First-principles data

Compound, Symmetry, Case, Theory, Remark, Volume [Å³/atom], experiment
CdHg3Se2STe, Cm, -, PET-OMAD-S (machine-learned potential), -, 29.1, -
PdSn, Cmcm, -, DFT (r2SCAN), -, 19.0, PdSn (Pnma): volume 18.74 Å³/atom (diffraction)
RbAu3Ge, R3m, -, hybrid DFT (HSE06), -, 25.0, -
ZrWSn2Se8, C2/m, -, DFT (r2SCAN), -, 26.7, -
Ti7Cr, Cmmm, -, DFT (r2SCAN), -, 16.5, -
HfNb3Ru2, P4/mmm, -, MACE-MPA-0 (machine-learned potential), -, 17.2, -
L12 MnNi3, -, under biaxial strain of -0.8% in the (001) plane, MEAM (force field), -, 11.2, unstrained MnNi3 (Pm-3m): volume 11.60 Å³/atom (diffraction)
CoAs2, P21/c, -, DFT (PBEsol), -, 15.0, volume 15.42 Å³/atom (diffraction)
Cd4Zn2SeS3Te2, C2, -, DFT (r2SCAN), -, 26.9, -
ordered Ba0.5Ca0.5ZnGe, P-3m1, -, hybrid DFT (HSE06), -, 24.7, -
KNaSiF6 (sodium potassium fluorosilicate), P312, -, MS1, -, 15.4, KNaSiF6 (Pnma): volume 13.94 Å³/atom (diffraction)
Al2S3 (aluminium sulphide), R-3c, under 4 GPa pressure, DFT (PBEsol), -, 16.5, -
Sr3MgO, Pm-3m, -, DFT (PBEsol), -, 28.9, -
Lu2S3, P21/m, -, DFT (PBEsol), -, 23.5, -
epsilon-titanium(II) oxide, -, under biaxial strain of -1.6% in the (10-10) plane, hybrid DFT (HSE06), -, 9.9, unstrained TiO (Fm-3m): volume 9.11 Å³/atom (diffraction)
wurtzite zinc(II) oxide, -, under biaxial strain of -3% in the (10-10) plane, DFT (r2SCAN), -, 11.5, "unstrained ZnO (P63mc): volume 11.90 Å³/atom (298 K, diffraction)"
GaVO4 (gallium orthovanadate), P2/c, -, DFT (r2SCAN), -, 9.6, -
Zr2TiO, C2/c, -, SevenNet-l3i5 (machine-learned potential), -, 17.0, -
BaMg6In2, P4/mmm, -, DFT (r2SCAN), -, 26.5, -
ordered Sn0.125Ge0.875, P3m1, -, DFT (r2SCAN), -, 24.3, -
SnCdSe2, Pmmn, -, optPBE-vdW, -, 30.2, -
LaTi2Rh2, Fmmm, -, DFT (PBEsol), doubtful: it relaxed to a cell whose proportions differ from the given one's by over 8%, 19.3, -
In2GaNAs2, P3m1, -, DFT (LDA), -, 21.3, -
V3GaO6, R3, -, DFT (PBEsol), -, 9.8, -